Calculated properties

Task: estimate the G0W0 with spin-orbit coupling result for Hg₃Te₄Tl₂ (space group C2/c).
Answer: calculated band gap 1.28 eV
Experiment gives Hg3Te4Tl2 (C2/c) an optical gap of 0.9 eV (at an unstated temperature).

Task: estimate the r²SCAN result for the (0001) surface of 1T-TiS2 (space group P-3m1).
Answer: r²SCAN ΔE_ads(H) 0.37 eV

Q: What does r²SCAN give for the (110) face of HgMg₂S₃ (space group Cmc2₁)?
A: The ionization potential is 6.57 eV.

Task: estimate the r²SCAN result for the (201) face of Al₂Fe₃La (space group Cmmm).
Answer: surface formation energy 1.46 J/m2

Q: What does r²SCAN+rVV10 give for MoPdZr₂ (space group Fm3̄m)?
A: The G is 67 GPa and the Young modulus is 176 GPa.

Q: What does r²SCAN give for the (112) face of Cu₄ThZn₂ (space group I4/mmm)?
A: The surface formation energy is 1.50 J/m2.

Task: estimate the the study of doping limits (r²SCAN, against HSE06's band edges) result for chalcopyrite zinc tin phosphide (space group I4̄2d).
Answer: n-type doping limit below the conduction band minimum 0.193 eV and p-type dopability limit above the valence band edge 0.00 eV

Q: What does an optimally tuned hybrid (PBE-based, with a spin-orbit correction) give for Bi₁₄MoO₂₄ (space group P1)?
A: The calculated smallest vertical gap minus fundamental gap at the optimally tuned hybrid level is 0.05 eV.

Q: What does the study of doping limits (r²SCAN+rVV10, against HSE06's band edges) give for chalcopyrite copper gallium telluride?
A: The n-type doping limit below the conduction band minimum is 0.76 eV and the p-type dopability limit above the valence band edge is -0.41 eV.

Q: What does r²SCAN give for Ba2ThS4 (space group Cc) (no spin)?
A: The formation enthalpy is -2.37 eV atom⁻¹.

Q: What does r²SCAN give for C₈CoV₁₅ (space group Cm)?
A: The crystallographic density D_x is 5.97 g cm⁻³, the E_compound − E_competing phases is 68 meV/atom, the E_coh is 6.14 eV atom⁻¹ and the density of states at the Fermi level is 0.46 per eV per atom.

Q: What does the study of adsorption in BEEF-vdW (on RPBE's structures) give for the (111) face of MgPd₆Sb (space group Fm3̄m) (slab: large)?
A: The BEEF-vdW error estimate for E_ads(C) is 0.40 eV, the BEEF-vdW ensemble standard deviation of the CH₃ adsorption energy is 0.17 eV and the BEEF-vdW error estimate for the adsorption energy of C relative to that of CH₃ is 0.40 eV.

Task: estimate the HSE06 result for AgCdAlS3 (space group Cm).
Answer: calculated band gap 2.04 eV

Q: What does r²SCAN give for the (101) surface of SrS3 (space group P-421m)?
A: The surface formation energy is 0.38 J/m2.

Task: estimate the r²SCAN+D4 result for zincblende aluminum arsenide.
Answer: cell volume per atom 22.7 Å^3/atom
In the lab, AlAs (F-43m) shows a volume of 22.67 Å³/atom (diffraction).

Task: estimate the r²SCAN result for the (101) face of Bi₁₂In₃O₂₈Ti (space group P1) (remark: may be polar).
Answer: surface formation energy 0.66 J/m2

Q: What does an optimally tuned hybrid with spin-orbit coupling give for As₄BeMgSn₂ (space group I4̄)?
A: The calculated band gap is 1.22 eV.

Q: What does r²SCAN give for Ca₂N₃P (space group Cmc2₁)?
A: The net magnetization is 0.00 μ_B/atom.

Task: estimate the r²SCAN result for V5Ge3B (space group P63/mcm).
Answer: bulk modulus K 137 GPa

Task: estimate the r²SCAN+U result for Mo₈O₁₅ (space group Pmm2).
Answer: formation enthalpy -1.90 eV atom⁻¹

Task: estimate the RPBE result for Ga₃Pd₇ (space group C2/m).
Answer: E_ads(H) from RPBE -0.32 eV

Task: estimate the RPA, on RPBE's structures result for the (001) face of CaPPd₃ (space group P4/nmm).
Answer: RPA adsorption energy of CO -1.25 eV

Task: estimate the r²SCAN+rVV10 result for Sb₅Sc₈Sn (space group I4̄).
Answer: G 41 GPa and Young modulus 104 GPa

Q: What does r²SCAN+rVV10 give for CsNiAs (space group P4/nmm) (remark: the magnetic order is undecided)?
A: The net magnetization is 0.08 μ_B/atom.